{"formula": "RhNiMgIn", "sg": "Pmmm", "xc": "DFT-HSE06", "volume [Å³/atom]": 15.0}
{"formula": "ScPt2Sn", "sg": "P4/mmm", "xc": "DFT-PBEsol", "volume [Å³/atom]": 17.5, "expt.": "ScPt2Sn (Fm-3m): volume = 17.28 Å³/atom (diffraction)"}
{"formula": "ZrRuAl", "sg": "Cmcm", "xc": "MACE-MPA-0 (machine-learned potential)", "volume [Å³/atom]": 17.3}
{"formula": "Cd5STe4", "sg": "R3m", "xc": "DFT-PBEsol", "volume [Å³/atom]": 32.2}
{"formula": "GeSi7C8", "sg": "P-4m2", "xc": "GFN1-xTB (tight binding)", "volume [Å³/atom]": 11.4}
{"formula": "RbCuZnSe2", "sg": "Cmme", "xc": "DFT-PBEsol", "volume [Å³/atom]": 25.0}
{"formula": "SrAu2O4", "sg": "I41/a", "xc": "HISS+SOC", "volume [Å³/atom]": 13.8, "expt.": "volume = 13.88 Å³/atom (diffraction)"}
{"formula": "CsK2I3", "sg": "P-3m1", "xc": "DFT-PBEsol", "volume [Å³/atom]": 46.9}
{"formula": "Ba6Bi3IBr2", "sg": "C2/m", "xc": "DFT-r2SCAN", "volume [Å³/atom]": 45.0}
{"formula": "GaInS2", "sg": "R3m", "xc": "DFT-r2SCAN", "volume [Å³/atom]": 22.9}
{"formula": "ScSCl", "sg": "P-6m2", "xc": "CHGNet 0.3.0+D3(BJ) (machine-learned potential)", "volume [Å³/atom]": 26.1}
{"formula": "Li2TeIBr5", "sg": "Cm", "case": "-2% uniaxial strain along [100]", "xc": "r²SCAN+D3(BJ)", "volume [Å³/atom]": 28.7}
{"formula": "K2PtS2", "sg": "Cmc21", "xc": "rev-vdW-DF2", "volume [Å³/atom]": 24.7, "expt.": "K2PtS2 (Immm): volume = 23.82 Å³/atom (diffraction)"}
{"formula": "kullerudite (nickel diselenide)", "xc": "OFR2", "volume [Å³/atom]": 17.5, "expt.": "NiSe2 (Pa-3): volume = 17.67 Å³/atom (diffraction)"}
{"formula": "Y4Ti4Si3Ge", "sg": "I4mm", "xc": "DFT-r2SCAN", "volume [Å³/atom]": 20.7}
{"formula": "Nb2TaMo", "sg": "Fm-3m", "xc": "optB88-vdW", "volume [Å³/atom]": 17.5}
{"formula": "wurtzite gallium(III) arsenide", "xc": "PET-OMat-S (machine-learned potential)", "volume [Å³/atom]": 23.8, "expt.": "GaAs (F-43m): volume = 22.59 Å³/atom (diffraction)"}
{"formula": "Pt2Si", "sg": "I4/mmm", "case": "-1% uniaxial strain along [001]", "xc": "DFT-r2SCAN", "volume [Å³/atom]": 15.4, "expt.": "unstrained Pt2Si (I4/mmm): volume = 15.49 Å³/atom (diffraction)"}
{"formula": "Cs2KRbTe2", "sg": "P-4m2", "xc": "DFT-r2SCAN", "volume [Å³/atom]": 55.0}
{"formula": "Zn4SeS2Te", "sg": "Cm", "xc": "DFT (LDA)", "volume [Å³/atom]": 21.5}
{"formula": "Co7Au", "sg": "Fm-3m", "xc": "DFT-HSE06", "volume [Å³/atom]": 12.8}
{"formula": "Ag2GeTe2Se", "sg": "Cmc21", "xc": "MACE-MPA-0 (machine-learned potential)", "volume [Å³/atom]": 30.5}
{"formula": "Nb4TaC2N3", "sg": "P-6m2", "xc": "MACE-MPA-0 (machine-learned potential)", "volume [Å³/atom]": 11.2}
{"formula": "NiAs-type BaO", "sg": "P63/mmc", "xc": "rigid-ion Morse (force field)", "volume [Å³/atom]": 20.9}
{"formula": "Cd5OSe4", "sg": "I-4m2", "xc": "MACE-MPA-0+D3(BJ) (machine-learned potential)", "volume [Å³/atom]": 25.6}
{"formula": "CuNb2Sb3", "sg": "P-4m2", "case": "-0.75% uniaxial strain along [001]", "xc": "DFT-PBEsol", "volume [Å³/atom]": 19.2}
{"formula": "zincblende SnGe", "case": "+4.5% biaxial strain in the (001) plane", "xc": "DFT (LDA)", "volume [Å³/atom]": 29.0}
{"formula": "W4Ag", "sg": "I4/mmm", "xc": "r²SCAN+SOC", "volume [Å³/atom]": 16.3}
{"formula": "Mg2SnGeAs4", "sg": "I-4", "xc": "SCAN+rVV10", "volume [Å³/atom]": 25.9}
{"formula": "Pb7SnTe8", "sg": "Fm-3m", "xc": "DFT-HSE06", "volume [Å³/atom]": 34.3}
{"formula": "HfV2N", "sg": "P4/nmm", "xc": "DFT-r2SCAN", "volume [Å³/atom]": 12.7}
{"formula": "Cs2B2ZrO6", "sg": "R-3m", "xc": "DFT-r2SCAN", "volume [Å³/atom]": 15.9}